Calculated properties

crystal  symmetry  system  experimental value  functional  remark  result
AlGaO3  Cm  under biaxial strain of +1% in the (001) plane  -  PBE+D3(BJ)  -  conduction-band effective mass 0.30 mₑ
SrZnPF  P4/nmm  -  -  PBE+D4  -  conduction-band effective mass 0.25 mₑ
NiPtCo2  Pmmm  -  -  PET-OMat-S (machine-learned potential)  without LO-TO splitting  highest Γ-point phonon frequency 238 cm-1
Cu3AuOS  R3m  in the AgCu3OS lattice  -  PBE+U+D3  -  calculated Eg (direct) 0.588 eV
Al2InBP4  P3m1  uniaxial strain ∥ [0001]: +0.75%  -  PBEsol  without LO-TO splitting  highest Γ-point phonon frequency 669 cm-1
TaZrRuN3  P-6  -  -  PBEsol  -  N(E) within ~0.2 eV of EF 0.593 states/eV per atom
Pb7SSe3Te3  Cm  -  -  vdW-DF-cx  doubtful: it includes the strain energy of another functional's geometry  enthalpy of formation -0.53 eV atom⁻¹
Hf2BaSrO6  P4/mmm  -  -  SevenNet-l3i5 (machine-learned potential)  -  shear modulus (VRH average) 96.66 GPa; modulus of elasticity (Hill average) 241.5 GPa; c11 321.9 GPa; c12 81.16 GPa; c13 79.35 GPa; c33 322.3 GPa
BiTiLa2O6  P4/mmm  -  -  PET-OMat-S (machine-learned potential)  without LO-TO splitting  highest Γ-point phonon frequency 683 cm-1
TiPdSi4  F222  at 20 GPa  -  CHGNet 0.3.0 (machine-learned potential)  -  V/N 12.9 Å³ per atom
Pd3Co5Si2Ge2  Pmm2  under 1.5 GPa  -  PBE  -  unit cell dimension a 3.963 Å; b lattice parameter 5.242 Å; unit-cell parameter c 7.240 Å; crystal density 9.004 g/cm^3; average distance from each atom to its closest neighbor 2.369 Å; smallest first-neighbour distance of cobalt 2.211 Å
Hf2N2O  Cc  -  -  HSEsol  -  calculated bandgap energy 3.48 eV
Zr2SrBaO6  Imm2  -  -  PBEsol  doubtful  hole effective mass (harmonic mean over directions) 2.433 mₑ
BaH2  P63/mmc  -  BaH2 (Pnma): volume 18.54 Å³/atom (diffraction)  PBEsol  -  V/N 16.4 Å³ per atom
orthorhombic silicon(IV) sulfide  -  uniaxial strain ∥ [010]: -2.25%  -  PET-MAD-S 1.6+D3(BJ) (machine-learned potential)  -  strain energy Es 0.246 meV/atom; σ (uniaxial, tension positive) -0.119 GPa
α-cristobalite germanium oxide  P4_12_12  under biaxial strain of -1.6% in the (001) plane  -  PBE  -  lattice strain perpendicular to the (001) planes 0.833 %
ordered Ga1.5Al0.5O3  Cm  under 7.5 GPa  -  PBE  -  largest Ga–ligand distance in the first coordination shell 2.061 Å; relative change in volume ΔV/V0 -4.166 %
GaTa  P4/mmm  -  -  PBEsol  without LO-TO splitting  highest Γ-point phonon frequency 228 cm-1
SnCd2GeO6  R3  -  -  SevenNet-l3i5 (machine-learned potential)  -  bulk modulus 152 GPa
PdRu3Li3O8  R-3m  -  -  r2SCAN  -  enthalpy of formation -1.29 eV atom⁻¹
V11MnB6C2  P2/m  -  -  PBE  -  enthalpy of formation -0.65 eV atom⁻¹
SnGe2Si3N8  Pm  uniaxial strain ∥ [001]: -1%  -  PBE  -  lowest zone-centre optic mode frequency (negative when imaginary) 88.22 cm-1; orientationally averaged electronic relative permittivity εr,∞ 4.980; orientationally averaged refractive index in the long-wavelength limit 2.232
ordered TiCl1.5I1.5  Amm2  uniaxial strain ∥ [100]: -1%  -  optB88-vdW  -  total magnetic moment per atom 0.00 μB per atom
TaAsBr  P-6m2  -  -  r2SCAN  -  calculated bandgap energy 0.00 eV